First-principles data

| compound | space group | system | functional | remark | result | lab value |
|---|---|---|---|---|---|---|
| TaScLi2 | Pmm2, no. 25 | - | DFT-PBE | - | volume per atom 19.2 Å³ per atom | - |
| Ir3LaSi2 | P6/mmm, no. 191 | - | DFT-PBE | - | a 5.657 Å; lattice constant c 3.690 Å; mass density 12.53 g/cm3; avg. NN distance rNN 2.598 Å; shortest La–X distance (X in the first shell) 3.266 Å; maximum distance from La to its first-shell neighbors 3.690 Å | - |
| NbTlCs4Br12 | R-3m, no. 166 | - | SevenNet-l3i5 (machine-learned potential) | - | C44 3.01 GPa; Poisson's ratio νH in the Hill approximation 0.308; polycrystalline P-wave velocity 1.692 km s⁻¹; polycrystalline shear wave velocity 0.891 km s⁻¹; Debye temperature ΘD from the average sound velocity 85.88 K | - |
| Pb7S2Se5 | C2/m | - | PET-MAD-S 1.6 (machine-learned potential) | - | Voigt–Reuss–Hill shear modulus 23.51 GPa; Hill-averaged Young's modulus 60.92 GPa | - |
| TiZrS2Se2 | - | free-standing 2D crystal, +2% in-plane uniaxial strain perpendicular to the shortest lattice vector, other dimensions fixed | PBE+rVV10L | - | work function Φ 5.47 eV | - |
| Ga2InAs3 | Imm2, no. 44 | in the unit cell of InGa2P3 | DFT-PBE | - | compression modulus 97 GPa | - |
| LiBiCl4 | C2/m | - | PBE+D3(BJ) | - | Voigt–Reuss–Hill shear modulus 8.49 GPa; Hill-averaged Young's modulus 21.54 GPa; Poisson's ratio νH in the Hill approximation 0.269 | - |
| VNbO4 | Cmmm | +1.6% biaxial strain in the (001) plane | DFT-PBEsol | - | a 6.674 Å; b-axis length 6.767 Å; lattice constant c 2.913 Å; mass density 5.247 g/cm3; avg. NN distance rNN 1.983 Å; shortest Nb–X distance (X in the first shell) 2.010 Å | - |
| Al5BN6 | R3, no. 146 | uniaxially strained by +2.4% along [0001] | PET-MAD-S 1.6+D3(BJ) (machine-learned potential) | - | strain energy Es 5.698 meV per atom; σ_uniaxial (tensile > 0) 8.149 GPa | - |
| PbFe2TiO6 | R3 | +0.5% biaxial strain in the (0001) plane | SevenNet-l3i5 (machine-learned potential) | - | strain energy Es 0.534 meV per atom; average in-plane normal stress (+ tensile, − compressive) 1.427 GPa | - |
| ZrV3Si8 | C222 | - | DFT-PBEsol | - | enthalpy of formation -0.53 eV/atom | - |
| Fe3Co3Ni4 | P4mm | - | DFT-PBE | - | total magnetic moment per atom 1.55 μB per atom | Fe3Co3Ni4 (alloy, Fm-3m): saturation moment per atom = 1.459 μB (saturation magnetisation from 60-300 K extrapolated to 0 K) |
| CsCl-type ruthenium monosilicide | - | (110) biaxial strain, ε = +1.5% | DFT-PBEsol | without LO-TO splitting | top zone-centre optical mode 260 cm^-1 | - |
| CrNbF6 | I4/mmm | - | DFT-PBE | doubtful: the gap is so narrow that the bands may be inverted | electron effective mass m* 1.88 m_e | - |
| Pb2Si4As3P3 | - | free-standing 2D crystal | DFT-PBE | - | enthalpy of formation 0.10 eV/atom | - |
| cesium lead chloride | R3m, no. 160 | (0001) biaxial strain, ε = +0.5% | HSE06@PBE | - | calculated minimum direct band gap 2.474 eV | - |